{"formula": "AlNaS₂", "sg": "R3̄m", "case": "in the unit cell of AgAlS₂", "xc": "DFT (r2SCAN)", "lowest zone-center optical phonon frequency (negative if imaginary) [cm^-1]": -156.2, "mean electronic dielectric constant ε_∞": 4.742, "long-wavelength refractive index n_∞ averaged over polarisation directions": 2.178, "optical anisotropy Δn (n_e − n_o)": -0.192}
{"formula": "SnLiCsBr₅Cl", "sg": "P1", "xc": "r²SCAN+D3(BJ)", "average electron effective mass [m₀]": 0.97}
{"formula": "InCuSiO₄", "sg": "Imma", "xc": "LAK", "calculated smallest valence-to-conduction band gap at the same k-point [eV]": 0.647}
{"formula": "NiCoO₃", "sg": "R3̄", "xc": "DFT (r2SCAN)", "net spin moment [μ_B/atom]": 0.20}
{"formula": "Ti₃AsN", "sg": "P6₃/mmc", "xc": "PET-OMat-S (machine-learned potential)", "formation energy per atom [eV per atom]": -0.96}
{"formula": "ZnCuAuPt", "sg": "Pmmm", "xc": "DFT (LDA)", "formation energy per atom [eV per atom]": -0.34}
{"formula": "Li2Be2PSb", "sg": "P4mm", "xc": "hybrid DFT (HSE06)", "formation energy per atom [eV per atom]": -0.42}
{"formula": "CdCa₂Te₃", "sg": "P3̄m1", "xc": "DFT-PBEsol", "average electron effective mass [m₀]": 0.34}
{"formula": "NiRuMo₂", "sg": "P4/mmm", "xc": "DFT-PBEsol", "formation energy per atom [eV per atom]": -0.03}
{"formula": "Al₄Co₃Ru", "sg": "P4/mmm", "xc": "DFT (LDA)", "near-Fermi-level density of states (DOS, window half-width ≈ 0.2 eV) [states/eV per atom]": 0.387}
{"formula": "NbNi2Si2", "sg": "I4/mmm", "xc": "AM05", "near-Fermi-level density of states (DOS, window half-width ≈ 0.2 eV) [states/eV per atom]": 0.586}
{"formula": "BeLiP", "sg": "P6₃/mmc", "xc": "DFT (r2SCAN)", "formation energy per atom [eV per atom]": -0.65}
{"formula": "ordered ZnSn₀.₅Si₀.₅O₃", "sg": "R3", "case": "(112̄0) in-plane biaxial strain of +3.6%", "xc": "DFT (r2SCAN)", "lowest zone-center optical phonon frequency (negative if imaginary) [cm^-1]": 81.93, "mean electronic dielectric constant ε_∞": 4.179, "long-wavelength refractive index n_∞ averaged over polarisation directions": 2.044}
{"formula": "HfMoSi2C4", "sg": "P3m1", "xc": "hybrid DFT (HSE06)", "remark": "doubtful: the average over energy may be far from the value at the Fermi level itself, and can even change the other way", "near-Fermi-level density of states (DOS, window half-width ≈ 0.2 eV) [states/eV per atom]": 0.263}
{"formula": "Rh₃Ga", "sg": "I4/mmm", "xc": "WC", "near-Fermi-level density of states (DOS, window half-width ≈ 0.2 eV) [states/eV per atom]": 0.822, "⟨v_F⟩ [10⁵ m/s]": 2.244}
{"formula": "ZnAg₂SiSSe₃", "sg": "Cm", "xc": "DFT (r2SCAN)", "remark": "without LO-TO splitting", "maximum zone-center phonon frequency (no LO-TO splitting) [cm^-1]": 466}
{"formula": "LaRbKSbSe₄", "sg": "P2/m", "xc": "WC", "calculated E_gap [eV]": 1.30}
{"formula": "NbLaMg₂O₆", "sg": "R3", "xc": "MACE-MPA-0 (machine-learned potential)", "remark": "without LO-TO splitting", "maximum zone-center phonon frequency (no LO-TO splitting) [cm^-1]": 662}
{"formula": "ZnRh₂Hf", "sg": "Fm3̄m", "xc": "DFT-PBEsol", "lowest zone-center optical phonon frequency (negative if imaginary) [cm^-1]": 167.3}
{"formula": "Bi₂Ti₂ZrSc", "sg": "I4mm", "xc": "hybrid DFT (HSE06)", "remark": "without LO-TO splitting", "maximum zone-center phonon frequency (no LO-TO splitting) [cm^-1]": 278}
{"formula": "GaPtCa₂O₆", "sg": "R3̄", "xc": "DFT-PBEsol", "formation energy per atom [eV per atom]": -1.91}
{"formula": "InAuZr₄N₂", "sg": "P6̄m2", "xc": "MACE-MPA-0 (machine-learned potential)", "remark": "without LO-TO splitting", "maximum zone-center phonon frequency (no LO-TO splitting) [cm^-1]": 421}
{"formula": "ordered In₀.₇₅Ga₀.₂₅Te₀.₂₅Se₀.₅S₀.₂₅", "sg": "Pm", "xc": "optB88-vdW", "formation energy per atom [eV per atom]": -0.48}
{"formula": "AlAgIrMg", "sg": "F4̄3m", "case": "in the unit cell of MgIrRhAl", "xc": "DFT (r2SCAN)", "lowest zone-center optical phonon frequency (negative if imaginary) [cm^-1]": 146.5, "EPC constant λ": 0.218, "conduction-electron mean free path at 300 K [nm]": 25.33}
{"formula": "LuLa₃O₆", "sg": "P3m1", "xc": "r²SCAN+D3(BJ)", "total (electronic + ionic) dielectric constant": 23.3}
{"formula": "GaCo₂Zn", "sg": "Fm3̄m", "xc": "TPSS", "calculated E_gap [eV]": 0.00}
{"formula": "WTaGe2Si2", "sg": "Amm2", "xc": "DFT-PBEsol", "lowest zone-center optical phonon frequency (negative if imaginary) [cm^-1]": 117.8, "EPC constant λ": 0.227, "conduction-electron mean free path at 300 K [nm]": 13.30}
{"formula": "ordered CdS₀.₄Te₀.₆", "sg": "Imm2", "xc": "DFT (r2SCAN)", "volume [Å³/atom]": 30.9}
{"formula": "NiNb₅", "sg": "Cmmm", "case": "under an applied pressure of 20 GPa", "xc": "hybrid DFT (HSE06)", "volume [Å³/atom]": 15.2, "experimental value": "NiNb5 (Fd-3m) at ambient pressure: volume = 16.44 Å³/atom (diffraction)"}
{"formula": "SnHgNa₂S₄", "sg": "I4̄", "xc": "DFT-PBEsol", "elastic Debye temperature θ_D [K]": 160.0}
{"formula": "Cd₂SiO₄", "sg": "Fddd", "xc": "DFT (r2SCAN)", "lowest zone-center optical phonon frequency (negative if imaginary) [cm^-1]": 72.32, "directionally averaged lattice thermal conductivity κ_L at 300 K [W/m·K]": 3.824, "lattice thermal conductivity (κ_xx + κ_yy + κ_zz)/3 at 300 K with one isotope per element [W/m·K]": 3.850}
{"formula": "V₂CSn MAX phase", "sg": "P6₃/mmc", "xc": "hybrid DFT (HSE06)", "remark": "without LO-TO splitting", "maximum zone-center phonon frequency (no LO-TO splitting) [cm^-1]": 696}